Computed values

Compound & Symmetry & System & Theory & Result & expt. \\
\hline
FeSi$_2$ & P6/mmm & - & GGA-PBEsol & volume 12.6 Å³/atom & FeSi2 (P4/mmm): volume = 12.88 Å³/atom (diffraction) \\
YbIn$_2$O$_4$ & C2/m & - & PET-OMat-S (machine-learned potential) & volume 15.3 Å³/atom & - \\
Ir$_2$Ni & P$\bar{3}$m1 & +0.75% isotropic strain within the (11$\bar{2}$0) plane & HSE06 & density of states within about 0.2 eV of the Fermi level 0.725 states/eV per atom; mean Fermi velocity 6.208 10⁵ m/s; energy relative to the unstrained cell 3.202 meV/atom; mean in-plane stress, positive in tension 5.087 GPa & - \\
HfScIr$_2$ & P4$_2$/mmc & under uniaxial strain of +3.6% in the [100] direction, other dimensions fixed & r²SCAN & mean distance to the nearest neighbour 2.833 Å; shortest distance from Hf to its first shell of neighbours 2.820 Å; longest distance from Hf to its first shell of neighbours 2.848 Å & - \\